Calculated properties

## tetragonal Fe2CoNi2 in #107, -2.4% uniaxial strain parallel to [001]
GGA-PBEsol results
mean strain normal to the load axis: 0.872 %

## trigonal TaVN2 in #156
LDA results
remark: doubtful: it includes the strain energy of another functional's geometry
formation energy from the elements: -1.30 eV atom⁻¹

## tetragonal Sr3HfSn2O9 in #123
r²SCAN results
remark: doubtful: it includes the strain energy of another functional's geometry
formation energy from the elements: -2.89 eV atom⁻¹

## CaB2SnO6 in R-3, at 12 GPa
PET-OMAD-S (machine-learned potential) results
average volume per atom: 10.1 A^3/atom
experiment: CaB2SnO6 (R-3) at ambient pressure: volume = 10.96 Å³/atom (diffraction)

## tetragonal hafnium germanate in #109
GGA-PBE results
density ρ: 7.665 g/cm3
average nearest-neighbor distance: 1.935 Å
a: 6.634 Å
unit cell dimension c: 6.205 Å
average distance from the Ge site to its 6 nearest neighbors: 1.957 Å

## rhombohedral BiSbI6 in #146
PBE+D3(BJ) results
a: 7.458 Å
unit cell dimension c: 20.56 Å
density ρ: 5.495 g/cm3
average nearest-neighbor distance: 3.041 Å

## hexagonal Sc2GaAlO6 in #187, uniaxial strain ∥ [1-100]: -2.25%, transverse dimensions constant
r²SCAN results
average nearest-neighbor distance: 1.922 Å
min. O–1NN distance: 1.849 Å
d_max from O to its first coordination shell: 2.121 Å

## tetragonal Ti2CN in #123, -1.6% uniaxial strain parallel to [100]
GGA-PBE results
lowest zone-center optical phonon frequency (negative if imaginary): 287.5 cm⁻¹

## rhombohedral Pb2SSe in #166
rev-vdW-DF2 results
theoretical band gap: 0.36 eV
experiment: PbS0.5Se0.5 (alloy, Fm-3m): band gap = 0.33 eV (300 K)

## BaAl2TiO6 in P4/mmm, at 1.5 GPa
r²SCAN results
a: 3.718 Å
unit cell dimension c: 7.372 Å
density ρ: 5.461 g/cm3
average nearest-neighbor distance: 1.976 Å
average distance from the Ti site to its 12 nearest neighbors: 2.489 Å

## tetragonal PbCaZr2O6 in #123
LDA results
average volume per atom: 13.6 A^3/atom

## KZn2Ga in F-43m
GGA-PBEsol results
formation energy from the elements: 0.31 eV atom⁻¹

## HfSSe, two-dimensional crystal, in the MoSSe lattice
GGA-PBE results
work function Φ: 5.39 eV

## tetragonal HfNi2Si2 in #139, -2% uniaxial strain parallel to [001]
GGA-PBEsol results
a: 3.742 Å
unit cell dimension c: 9.412 Å
density ρ: 8.873 g/cm3
average nearest-neighbor distance: 2.361 Å
min. Ni–1NN distance: 2.231 Å
d_max from Ni to its first coordination shell: 2.231 Å

## TaNbV2N4 in Pmm2, +3% biaxial strain in the (001) plane
PET-OMat-S (machine-learned potential) results
energy relative to the unstrained structure: 39.57 meV per atom
average in-plane normal stress (+ tensile, − compressive): 20.34 GPa

## LiBaLaTeO6 in F-43m, at 16 GPa
r²SCAN results
average volume per atom: 11.5 A^3/atom